Calculated properties

Q: What does HSE12 give for HfVGe (#129)?
A: The N(E) within ~0.4 eV of E_F is 0.285 states/eV per atom.

Task: estimate the GGA-PBEsol result for ScBr2I (#194) (remark: without LO-TO splitting).
Answer: top zone-centre optical mode 323 cm⁻¹

Task: estimate the HSE result for K2Na2PbO4 (#12).
Answer: calculated lowest direct bandgap 2.430 eV

Task: estimate the N12 result for BaMnGa2Ge (#123) ((100) in-plane biaxial strain of -1.2%).
Answer: N(E) within ~0.2 eV of E_F 0.401 states/eV per atom, energy relative to the unstrained structure 4.586 meV/atom and average in-plane normal stress (+ tensile, − compressive) -3.113 GPa

Task: estimate the LDA result for Cu2HgIn2Se3S2 (Cm) (remark: doubtful: it includes the strain energy of another functional's geometry).
Answer: formation energy from the elements -0.42 eV/atom

Q: What does HSE give for Rb2KCl3 (#164) (at the lattice parameters of Rb2KBr3)?
A: The avg. NN distance r_NN is 3.423 Å and the average Cl-site bond length (6 nearest neighbors) is 3.438 Å.

Q: What does EAM (force field) give for TaWCo6 (#123) (remark: without LO-TO splitting)?
A: The top zone-centre optical mode is 291 cm⁻¹.

Q: What does SevenNet-0+D3(BJ) (machine-learned potential) give for CaAgSeI (#166)?
A: The formation energy from the elements is -1.28 eV/atom.

In experiments on unstrained AgAlS2 (I-42d), the band gap is 3.13 eV (single crystal, room-temperature gap).
Task: estimate the LDA result for AgAlS2 (silver aluminum sulfide) (#156) ((11-20) in-plane biaxial strain of -2.4%, no out-of-plane cell relaxation).
Answer: calculated lowest direct bandgap 1.942 eV

Q: What does r²SCAN give for V3GaO8 (#8) (-1.2% uniaxial strain parallel to [010])?
A: The unit-cell parameter a is 12.00 Å, the lattice parameter b is 3.625 Å, the lattice parameter c is 6.444 Å, the mass per unit volume is 4.343 g/cc, the avg. NN distance r_NN is 1.778 Å and the distance from oxygen to the closest atom in its first coordination shell is 1.651 Å.

Task: estimate the PET-OMAD-S (machine-learned potential) result for ZrNb4 (R-3m) (remark: without LO-TO splitting).
Answer: top zone-centre optical mode 176 cm⁻¹

Q: What does LDA give for InGaS2Se (#36)?
A: The hole conductivity effective mass (directional harmonic mean) is 0.787 m0.